{"formula": "ScRh2Pb", "sg": "Fm-3m", "xc": "DFT (PBEsol)", "heat of formation [eV atom⁻¹]": -0.59}
{"formula": "ordered Na₀.₅Li₀.₅ZnN", "sg": "P4̄m2", "xc": "hybrid DFT (HSE06)", "calculated direct band gap [eV]": 1.11}
{"formula": "Li₃BaMg", "sg": "Cm", "xc": "DFT (PBEsol)", "cell volume per atom [Å³/atom]": 28.4}
{"formula": "KCaH₃", "sg": "Pnma", "xc": "hybrid DFT (HSE06)", "calculated electronic band gap [eV]": 4.54}
{"formula": "YOs2B2", "sg": "Fddd", "xc": "DFT (r2SCAN)", "heat of formation [eV atom⁻¹]": -0.54}
{"formula": "LiMn₂RuO₆", "sg": "R3", "xc": "DFT (r2SCAN)", "max. atomic moment [μB]": 3.39, "spontaneous magnetization [T]": 0.12, "energetic preference for ferromagnetism over the lowest-lying alternative ordering [meV per magnetic atom]": -134}
{"formula": "NaYO2", "sg": "P3m1", "xc": "r2SCAN+rVV10", "net spin moment [Bohr magnetons per atom]": 0.00}
{"formula": "SrFe₂O(BO₃)₂", "sg": "R3̄", "xc": "DFT (r2SCAN)", "density [g/cm3]": 3.05, "ΔE vs. competing phases [meV/atom]": 57, "cohesive energy (E_coh) [eV atom⁻¹]": 5.96}
{"formula": "MoBeB", "sg": "Pnma", "xc": "DFT (r2SCAN)", "calculated electronic band gap [eV]": 0.00}
{"formula": "Na₂CuFeO₄", "sg": "C2/m", "xc": "PBE+U", "remark": "the magnetic order is undecided", "max. atomic moment [μB]": 3.91, "spontaneous magnetization [T]": 0.00, "energetic preference for ferromagnetism over the lowest-lying alternative ordering [meV per magnetic atom]": -17}
{"formula": "Nb₃Ni₄Sb₄", "sg": "Pmm2", "case": "non-spin-polarized", "xc": "DFT (r2SCAN)", "density [g/cm3]": 8.00, "cohesive energy (E_coh) [eV atom⁻¹]": 4.64, "density of states at the Fermi energy [per eV per atom]": 0.78}
{"formula": "RbCrO₂", "sg": "P6₃/mmc", "xc": "r2SCAN+U", "stabilization energy of the best altermagnetic state over the best non-altermagnetic state [meV per magnetic atom]": 0.2, "avg. altermagnetic splitting ΔE_avg [eV]": 0.000, "largest altermagnetic band splitting [eV]": 0.01}
{"formula": "TlBiO₂Br₂", "sg": "Pmmn", "xc": "vdW-DF3-opt2", "heat of formation [eV atom⁻¹]": -0.93}
{"formula": "Be(CN)₂", "sg": "P4̄3m", "xc": "DFT (r2SCAN)", "heat of formation [eV atom⁻¹]": -0.14}
{"formula": "Cs₂Pt₃Te₂O₁₂", "sg": "P1̄", "xc": "DFT (r2SCAN)", "calculated direct band gap [eV]": 1.64}
{"formula": "norsethite barium magnesium carbonate", "sg": "R3̄c", "case": "non-spin-polarized", "xc": "DFT (r2SCAN)", "heat of formation [eV atom⁻¹]": -2.33, "experiment": "BaMg(CO3)2 (R-3c): formation enthalpy = -2351 kJ/mol, or -2.437 eV/atom (298.15 K, temperature dependence of the solubility product)"}